First-principles data

Calculations on Zn2MgO3 (space group Cc) with HSE yield a calculated lowest direct bandgap of 3.26 eV and a calculated E_gap with SO coupling of 3.26 eV. As measured, Zn2MgO3 (alloy, P63mc) has a band gap of 3.99 eV (film, optical transmission).

Calculations on C4H3ClO4 (space group P21/c) with r2SCAN+rVV10 yield a calculated lowest direct bandgap of 3.95 eV.